Simulation summary

| Formula | Symmetry | Theory | Result | lab value |
|---|---|---|---|---|
| RaVF6 | R-3m | r2SCAN+U | density 5.45 g/cm³; energy above competing phases -146 meV/atom | - |
| Cr3F8 | Pm | r2SCAN+U | volume 13.8 Å³ per atom | - |
| Sr2Mn2ZnAs2O2 | I4/mmm | r²SCAN | volume 17.7 Å³ per atom | - |
| GdVO4 | I41/a | r2SCAN+U | volume 12.2 Å³ per atom | GdVO4 (I41/amd): volume = 13.63 Å³/atom (diffraction) |